compound, symmetry, case, experiment, method, remark, highest Γ-point phonon frequency [cm^-1]
orthorhombic GaInPSb, Pmm2, -, -, PBE, without LO-TO splitting, 296
CsCl-type MoTa, -, -, -, r²SCAN, without LO-TO splitting, 227
orthorhombic Al2NbTi, Pmmm, in the unit cell of TiWAl2, -, PBEsol, without LO-TO splitting, 348
trigonal OSn6, P-31m, -, -, PBEsol, without LO-TO splitting, 126
hexagonal NV, P63mc, in the unit cell of AlN, -, PET-MAD-S 1.6 (machine-learned potential), without LO-TO splitting, 569
rock-salt ScSe, -, "+2.4% strain along the [111] axis, no transverse cell relaxation", -, MACE-MPA-0 (machine-learned potential), without LO-TO splitting, 182
CdMg2Sb2, P-3m1, -, -, MACE-MPA-0 (machine-learned potential), without LO-TO splitting, 223
monoclinic Ba2Cu5S6Y, C2/m, -, -, MACE-MPA-0 (machine-learned potential), without LO-TO splitting, 363
hexagonal In2O5Zn2, P63/mmc, -, -, MACE-MPA-0 (machine-learned potential), without LO-TO splitting, 642
tetragonal Lu2MgO6Sn, P4/mmm, -, -, MACE-MPA-0 (machine-learned potential), without LO-TO splitting, 911
α-H2LiN, -, -1.5% (110) biaxial strain, unstrained H2LiN (I-4): highest zone-centre phonon = 3332 cm⁻¹ (asymmetric N-H stretch), PBEsol, without LO-TO splitting, 3400
trigonal ordered InP0.75As0.25, P3m1, -, -, GFN1-xTB (tight binding), without LO-TO splitting, 346
cubic SrTl, Pm-3m, in the unit cell of SrHg, -, PBEsol, without LO-TO splitting, 105
tetragonal BaCaO4V, I4mm, -, -, PET-OMat-S (machine-learned potential), without LO-TO splitting, 602
tetragonal BN4Sc2Y, I-4m2, -, -, PET-OMAD-S (machine-learned potential), without LO-TO splitting, 778
CNb2Sn MAX phase, -, -, -, PBE, without LO-TO splitting, 625